Simulation summary

Task: estimate the r²SCAN result for ordered Ga0.625Al0.375As (space group #156) (P3m1 order with 25% unlike pairs).
Answer: computed smallest direct gap 1.047 eV

Q: What does HSE06@PBE give for 8H-silicon carbide?
A: The computed smallest direct gap is 3.891 eV.
In experiments on SiC (3C, F-43m), the smallest direct gap is 6.0 eV (298 K).

Q: What does HSE06@PBE give for a sheet of SnPtS4 (+3.6% biaxial strain in its plane)?
A: The computed smallest direct gap is 2.566 eV.

Task: estimate the r²SCAN result for ordered Cd0.5Zn0.5Se0.5Te0.5 (space group #156).
Answer: computed smallest direct gap 0.332 eV

Task: estimate the GW (G0W0 from PBE) result for CdI2-type hafnium diselenide (+0.75% shear strain between [11-20] and [0001]).
Answer: computed smallest direct gap 2.109 eV
Experimentally, unstrained HfSe2 (1T, P-3m1) has a smallest direct gap of 2.02 eV (reflectivity).

Q: What does r2SCAN+rVV10 give for ScIn2AlO6 (space group #187)?
A: The computed smallest direct gap is 3.128 eV.

Q: What does HSE06@PBE give for zinc-blende AlP (space group F-43m) (+3.6% uniaxial strain along [110], other dimensions held)?
A: The computed smallest direct gap is 3.481 eV.
As measured, unstrained AlP (F-43m) has a smallest direct gap of 3.55 eV (300 K).

Task: estimate the HSE06@PBE result for ordered Ga0.5Al0.5N (space group #8).
Answer: computed smallest direct gap 4.270 eV

Q: What does MS2 give for SrC2N2Se2 (space group #15) (-1.2% uniaxial strain along [001])?
A: The computed smallest direct gap is 3.676 eV.

Q: What does HSE06@PBE give for ordered MoS0.25Se1.75 (space group #6) (+1.2% uniaxial strain along [100])?
A: The computed smallest direct gap is 1.501 eV.

Q: What does rev-vdW-DF2 give for a 2D sheet of molybdenum(IV) sulfide (MoS2)?
A: The computed smallest direct gap is 1.729 eV.

Q: What does BLYP give for cubic perovskite rubidium lead tribromide?
A: The computed smallest direct gap is 1.748 eV.

Q: What does rSCAN give for a 2D sheet of ZrSn3S8?
A: The computed smallest direct gap is 1.541 eV.

Q: What does r2SCAN+D3(BJ) give for lanthanum yttrium oxide (LaYO3) (space group #164)?
A: The computed smallest direct gap is 4.374 eV.

Q: What does HSE06@PBE give for ordered W0.25Mo0.75S2 (space group #187) (+2% biaxial strain in the (0001) plane, other dimensions held)?
A: The computed smallest direct gap is 1.887 eV.

Q: What does LAK give for Y3InN4 (space group #166)?
A: The computed smallest direct gap is 2.030 eV.

Q: What does PBEsol give for RbBa4Sb3O (space group #140)?
A: The computed smallest direct gap is 0.968 eV.

Q: What does PBE+rVV10L give for Nb2O5 (space group P21/m)?
A: The computed smallest direct gap is 2.877 eV.
In experiments on Nb2O5 (orthorhombic, Pbam), the band gap is 3.5 eV.

Q: What does r²SCAN give for a sheet of Zr3TiS8?
A: The computed smallest direct gap is 1.055 eV.

Task: estimate the PBE result for ordered In0.4Ga0.2Al0.4P (space group #8) (-1% biaxial strain in the (001) plane).
Answer: computed smallest direct gap 1.527 eV

Task: estimate the PBE0 result for ordered BaZr0.5Ti0.5O3 (space group #123) (-3% biaxial strain in the (110) plane).
Answer: computed smallest direct gap 4.556 eV

Task: estimate the LDA result for ScGaAl2O6 (space group #146) (+4.5% biaxial strain in the (0001) plane, other dimensions held).
Answer: computed smallest direct gap 3.044 eV

Q: What does PBE give for Sn3As4 (space group P-43m)?
A: The computed smallest direct gap is 0.487 eV.

Q: What does PW91 give for a sheet of GeBi2S2Te2 (remark: doubtful: the gap is so narrow that the bands may be crossed or inverted)?
A: The computed smallest direct gap is 0.271 eV.